Simulation summary

crystal, space group, system, method, result, experiment
SnCdLi2S4, I-42m, +1.5% biaxial strain parallel to (001), r2SCAN meta-GGA, unit-cell edge length a 5.748 Å; unit-cell parameter c 11.08 Å; ρ_calc 3.386 g/cm^3; mean nearest-neighbour (NN) spacing 2.437 Å; shortest Li–neighbor distance in the first coordination shell 2.431 Å; distance from lithium to the furthest atom in its first coordination sphere 2.431 Å, -
Al2B3P4Sb, R3m, -, r2SCAN meta-GGA, unit-cell edge length a 3.574 Å; unit-cell parameter c 44.63 Å; ρ_calc 3.351 g/cm^3; mean nearest-neighbour (NN) spacing 2.117 Å, -
NbOCl2Br, C2/m, at p = 2 GPa, r2SCAN+D3(BJ), unit-cell edge length a 12.43 Å; unit-cell edge length b 3.779 Å; unit-cell parameter c 10.82 Å; ρ_calc 3.926 g/cm^3; mean nearest-neighbour (NN) spacing 2.209 Å; shortest O–neighbor distance in the first coordination shell 1.904 Å, -
Ba5SSe4, Immm, +0.8% uniaxial deformation along [010], r2SCAN meta-GGA, unit-cell edge length a 4.661 Å; unit-cell edge length b 6.660 Å; unit-cell parameter c 23.32 Å; ρ_calc 4.746 g/cm^3; mean nearest-neighbour (NN) spacing 3.283 Å; shortest S–neighbor distance in the first coordination shell 3.238 Å, -
RuC4O4, Ibam, -, r2SCAN+rVV10, unit-cell edge length a 6.769 Å; unit-cell edge length b 13.97 Å; unit-cell parameter c 5.726 Å; ρ_calc 2.613 g/cm^3; mean nearest-neighbour (NN) spacing 1.230 Å, "a = 7.06 Å (295 K, powder X-ray diffraction, on the paper's own axes)"
Zn2NaRbAs2, P-3m1, -, r2SCAN meta-GGA, unit-cell edge length a 4.195 Å; unit-cell parameter c 9.745 Å; ρ_calc 4.350 g/cm^3; mean nearest-neighbour (NN) spacing 2.753 Å, -
WTa5, Cmmm, -, r2SCAN meta-GGA, unit-cell edge length a 4.635 Å; unit-cell edge length b 13.99 Å; unit-cell parameter c 3.265 Å; ρ_calc 17.08 g/cm^3; mean nearest-neighbour (NN) spacing 2.810 Å; mean interatomic distance between tantalum and its 8 nearest neighbouring atoms 2.847 Å, -
MoNbN2, Pmc2_1, -, r2SCAN meta-GGA, unit-cell edge length a 2.854 Å; unit-cell edge length b 5.819 Å; unit-cell parameter c 5.035 Å; ρ_calc 8.612 g/cm^3; mean nearest-neighbour (NN) spacing 2.195 Å, -
CuAl2Se4, I-42m, -, r2SCAN meta-GGA, unit-cell edge length a 5.297 Å; unit-cell parameter c 11.66 Å; ρ_calc 4.398 g/cm^3; mean nearest-neighbour (NN) spacing 2.401 Å, -
zinc blende beryllium sulphide, F-43m, -1% biaxial strain parallel to (111), r2SCAN meta-GGA, unit-cell edge length a 4.847 Å; ρ_calc 2.397 g/cm^3; mean nearest-neighbour (NN) spacing 2.095 Å; shortest Be–neighbor distance in the first coordination shell 2.095 Å; distance from beryllium to the furthest atom in its first coordination sphere 2.110 Å; out-of-plane strain ε_⊥ for the (111) orientation 0.378 %, "unstrained BeS (cubic, F-43m): density 2.36 g/cm³ (298 K); unstrained BeS (sphalerite, F-43m): a = 4.865 Å (298 K)"
W5Mo4, P-3m1, -, r2SCAN meta-GGA, unit-cell edge length a 4.474 Å; unit-cell parameter c 8.191 Å; ρ_calc 15.24 g/cm^3; mean nearest-neighbour (NN) spacing 2.729 Å; shortest Mo–neighbor distance in the first coordination shell 2.728 Å; distance from molybdenum to the furthest atom in its first coordination sphere 2.741 Å, -
MnBaPF, P4/nmm, -, r2SCAN meta-GGA, unit-cell edge length a 4.253 Å; unit-cell parameter c 9.467 Å; ρ_calc 4.699 g/cm^3; mean nearest-neighbour (NN) spacing 2.587 Å, a = 4.179 Å (powder)
MgCo3Al2, P4/mmm, -, r2SCAN meta-GGA, unit-cell edge length a 2.859 Å; unit-cell parameter c 8.735 Å; ρ_calc 5.931 g/cm^3; mean nearest-neighbour (NN) spacing 2.454 Å, -
AgSeO3, P21/m, +3% biaxial strain in the (001) plane, HSE06 hybrid DFT, unit-cell edge length a 5.582 Å; unit-cell edge length b 7.225 Å; unit-cell parameter c 6.728 Å; ρ_calc 5.885 g/cm^3; mean nearest-neighbour (NN) spacing 1.845 Å; shortest O–neighbor distance in the first coordination shell 1.636 Å, -
Zn3Be2Se5, R3m, -, r2SCAN meta-GGA, unit-cell edge length a 3.866 Å; unit-cell parameter c 47.58 Å; ρ_calc 4.925 g/cm^3; mean nearest-neighbour (NN) spacing 2.330 Å, -
ZnRhMg, I4mm, -, r2SCAN meta-GGA, unit-cell edge length a 3.138 Å; unit-cell parameter c 9.065 Å; ρ_calc 7.164 g/cm^3; mean nearest-neighbour (NN) spacing 2.607 Å, -